Calculations on a (100) slab of Fe$_{3}$Ir$_{8}$ [C2/m, #12] (4.1 Å thin film) with r2SCAN meta-GGA yield a calculated band gap of 0.0 eV. Calculations on Pd$_{2}$CuSn [Fm$\bar{3}$m, #225] with MACE-MPA-0 (machine-learned potential) yield an atomic volume of 16 A^3/atom. With r2SCAN meta-GGA, we obtain for the (110) surface of SnSiGe2 [Imm2] (11.8 Å film, hydrogen-capped) a conduction band minimum below the vacuum level of 3.5 eV. Experiment gives InAs (wurtzite, P63mc) a band gap of 0.44 eV (nanostructure, 300 K, polarized photocurrent spectroscopy). With HSE06 hybrid DFT, we obtain for Na substituting for In in wurtzite InAs [P63mc] (1 in 18) (remark: doubtful: the moment doesn't fit the electron count, so bands are partly filled on this k-mesh) a calculated widest DOS gap near the Fermi level E$_{F}$ of 0.235 eV, a calculated ε(lowest unoccupied) − ε(highest occupied) of 0.000 eV, a total magnetization of the cell of 0.763 Bohr magnetons and a maximum site-projected spin moment of 0.113 Bohr magnetons. With r2SCAN meta-GGA, we obtain for HoCuPb [P6$_{3}$mc, #186] a net spin moment of 1.3 Bohr magnetons per atom. Experiment gives NaSbS2 (alloy, Fm-3m) a smallest direct gap of 2.0 eV (film, optical absorption). With r2SCAN meta-GGA, we obtain for a (001) slab of monoclinic NaSbS$_{2}$ [C2/c, #15] (14.2 Å thin film) a calculated lowest direct band-gap energy E$_{dir}$ of 1.017 eV. With r2SCAN meta-GGA, we obtain for the (11-20) surface of NaFeO6I [P312] (10.0 Å film) a conduction band minimum below the vacuum level of 6.4 eV. With HSE06 hybrid DFT, we obtain for a (100) slab of TiPtNiZn [I$\bar{4}$m2, #119] (5.7 Å thin film) (remark: doubtful: it includes the strain energy of another functional's geometry) an E$_{surf}$ of 2.2 J/m^2. Calculations on a Ta$_{Sc}$ center in LaScNi$_{4}$ [F$\bar{4}$3m, #216] (1-in-4 replacement) with r2SCAN meta-GGA yield a density of electronic states g(E) within roughly 0.4 eV on either side of the Fermi level of 0.768 states/eV per atom. Calculations on the (110) surface of YAuCuIn [F-43m] (9.5 Å film) with r2SCAN meta-GGA yield an E$_{surf}$ of 1.1 J/m^2. With r2SCAN+rVV10, we obtain for a Ni$_{Pt}$ center (4-fold site) in Y$_{2}$Pt$_{3}$CuGe$_{4}$ [C222, #21] (1-in-9 replacement) a density of electronic states g(E) within roughly 0.4 eV on either side of the Fermi level of 0.401 states/eV per atom. Calculations on Fe$_{5}$Al$_{6}$ [Immm, #71] with DFT (PBEsol) yield a lattice parameter along the a axis of 3.980 Å, a b lattice parameter of 5.862 Å, a cell length c of 11.82 Å, a density of 5.311 g cm⁻³, a nearest-neighbor distance averaged over all atoms of 2.427 Å and a mean interatomic distance between iron and its 8 nearest neighbouring atoms of 2.491 Å. Calculations on Al substituting for Zn (14-fold site) in Pd4Zn2GaSn [P4/mmm] (1 in 8) with DFT (PBEsol) yield a density of electronic states g(E) within roughly 0.4 eV on either side of the Fermi level of 0.382 states/eV per atom. With r2SCAN meta-GGA, we obtain for neutral vanadium on the niobium site in NbV$_{4}$In [F$\bar{4}$3m, #216] (24 atoms/cell) a density of electronic states g(E) within roughly 0.4 eV on either side of the Fermi level of 1.179 states/eV per atom. Calculations on WO2 [Fm-3m] with vdW-DF3-opt2 yield a density of electronic states g(E) within roughly 0.2 eV on either side of the Fermi level of 1.474 states/eV per atom and an average v$_{F}$ of 2.021 10⁵ m/s. With mBEEF, we obtain for Zr$_{2}$PdAl$_{3}$ [P6$_{3}$/mmc, #194] a density of electronic states g(E) within roughly 0.4 eV on either side of the Fermi level of 0.834 states/eV per atom. Calculations on a (100) slab of CdHg$_{4}$Se$_{3}$Te$_{2}$ [Imm2, #44] (6.7 Å thin film) with HSEsol yield a calculated lowest direct band-gap energy E$_{dir}$ of 1.182 eV. Calculations on Mn2Pd3 [I4/mmm] with r2SCAN meta-GGA (remark: not the ground state) yield a net spin moment of 1.9 Bohr magnetons per atom. With HSE12s, we obtain for a (100) slab of Ag$_{3}$Cu$_{4}$ [I4/mmm, #139] (7.1 Å thin film) (remark: doubtful: it includes the strain energy of another functional's geometry) an E$_{surf}$ of 1.0 J/m^2. With HSE06 hybrid DFT, we obtain for a W$_{Ti}$ center (12-fold site) in Ti$_{6}$Ga$_{2}$C [P4/mmm, #123] (1-in-24 replacement) (remark: doubtful: it includes the strain energy of another functional's geometry) a substitutional energy of 0.4 eV. With PBEsol+DMFT, we obtain for NiGeP3 [Cc] a largest long-lived d-shell local moment in the paramagnetic state of 0.060 Bohr magnetons and a highest instantaneous on-site magnetic moment of the d electrons of 1.014 Bohr magnetons. Calculations on a neutral V$_{Y}$ center in YRh$_{4}$Si$_{2}$ [P4$_{2}$/mnm, #136] (28 atoms/cell) with HSE06 hybrid DFT yield a density of electronic states g(E) within roughly 0.4 eV on either side of the Fermi level of 0.476 states/eV per atom. Calculations on a (110)-oriented film of GdHg (thickness ≈ 13 Å, Mn substituted for the outermost Gd) with r2SCAN meta-GGA yield a calculated band gap of 0.0 eV. With SOGGA, we obtain for NiSiP$_{2}$ [P$\bar{4}$m2, #115] a density of electronic states g(E) within roughly 0.4 eV on either side of the Fermi level of 0.412 states/eV per atom.